Simulation summary

Crystal & Symmetry & System & Theory & Remark & Ionization potential [eV] & observed \\
\hline
3R-molybdenum ditelluride & - & 2D sheet, 2-layer slab & LDA & doubtful & 5.05 & MoTe2 (P63/mmc): ionisation energy = 4.9 eV ((0001) face, photoemission) \\
CsTlI2 & P-3m1 & (10-10) surface, 13.5 Å film & PBE & - & 5.53 & - \\
WMoO$_6$ & Pmn2$_1$, #31 & 2D sheet, number of layers: 1 & LDA & doubtful & 8.47 & - \\
SnGe$_2$SeTe$_2$(11-20) surface & P3m1, #156 & 6.2 Å thick film & PBE & - & 4.49 & - \\
InGaNAs(11-20) surface & P3m1, #156 & 7.6 Å thick film & PBE & - & 5.08 & - \\
rutile hafnia(001) surface & - & 4.9 Å thick film & PBE & - & 4.76 & - \\
trigonal tellurium(0001) surface & P3$_1$21, #152 & 6.0 Å thick film & WC & - & 5.38 & Te (P3121): ionisation energy = 4.9 eV (photoemission threshold) \\
HfZrS$_4$ & C2/m, #12 & 2D sheet, 2-layer slab & LDA & - & 6.57 & - \\
diamond cubic silicon(111) surface & - & 12.6-Å-thick slab passivated with hydrogen & HSE06 & - & 5.17 & - \\
3R-molybdenum disulphide & - & 2D sheet, number of layers: 1 & optB86b-vdW & - & 6.08 & MoS2 (2H monolayer, P63/mmc): ionisation energy = 6.02 eV (monolayer, UPS) \\
H$_2$P$_2$ZrO$_6$ & - & neutral missing hydrogen atom in a sheet, calculated in a cell of 33 atoms & PBE & doubtful & 5.57 & - \\
platinum(IV) sulfide & P-3m1, #164 & 2D sheet, 2-layer slab & PBE+D3(BJ) & - & 5.51 & - \\
zinc-blende aluminum arsenide(110) surface & - & 6.1 Å thick film & HSE06 & - & 5.79 & AlAs (F-43m): ionisation energy = 6 eV \\
NaLi$_2$H$_3$(10-10) surface & P-3m1, #164 & 13.1 Å thick film & LDA & - & 4.06 & - \\
YScN$_2$ & - & (110) slab, slab thickness ca. 10 Å, Miller indices {100} in the underlying cubic lattice, Al substitution at the outermost Y positions & PBE & - & 4.62 & - \\
Mg$_4$S$_3$Te(11-20) surface & P3m1, #156 & 6.2 Å thick film & PBEsol & - & 5.71 & - \\
SrCuO2 & Cmcm & (001) surface, 3.9 Å film & PBE+D3(BJ) & - & 4.17 & - \\
bismuth oxyselenide(101) surface & I4/mmm, #139 & 7.4 Å thick film & PBEsol & - & 4.78 & Bi2O2Se (I4/mmm): ionisation energy = 5.1 eV (n-type, valence band level) \\
ScSbSe$_2$Te & R3m, #160 & 2D sheet, number of layers: 1 & HSE06 & doubtful & 6.30 & - \\
arsenic selenide & C2/m, #12 & 2D sheet, 3-layer slab & PBE+D3(BJ) & - & 5.13 & - \\
Cd$_2$ZnSe$_3$(100) surface & I-4m2, #119 & 4.3 Å thick film & PBE & - & 5.70 & - \\
magnesium germanium nitride(11-20) surface & P3m1, #156 & 8.1 Å thick film & PBE+D3(BJ) & - & 4.70 & - \\
CsRbClI(11-20) surface & R3m, #160 & 7.7 Å thick film & PBEsol & - & 5.07 & - \\
GeBi$_2$Te$_4$ & R-3m, #166 & 2D sheet, number of layers: 1 & HSE06 & - & 5.52 & - \\
LaYS3 & P3m1 & (11-20) surface, 9.0 Å film & PBEsol & - & 4.88 & - \\
Bi2InSbTe3Se3 & - & neutral Sb-on-Bi antisite (next to 4 Se and 2 Te) in a sheet, 20-atom cell & PBE+D3 & - & 5.38 & - \\
chalcopyrite CuInSe2 & I-42d & (110) surface, 8.3 Å film & PBE & - & 5.02 & CuInSe2 (I-42d): ionisation energy = 5.65 eV (single crystal, (011) face, photoelectron spectroscopy) \\
Cd2PCl & R3m & (11-20) surface, 4.3 Å film & WC & - & 5.65 & - \\
rock-salt lithium chloride(001) surface & Fm-3m, #225 & 7.7 Å thick film & PBE+D3 & - & 6.92 & - \\
Li2ReCl6 & R-3 & sheet, 1 layer & LDA & - & 6.45 & - \\
Hf$_2$ZrS$_4$Te$_2$ & - & 2D sheet & PBE+rVV10L & - & 5.61 & - \\
wurtzite cadmium selenide(10-10) surface & P6$_3$mc, #186 & 11.2 Å thick film & PBEsol & - & 5.69 & CdSe (P63mc): ionisation energy = 6.6 eV (photoemission threshold) \\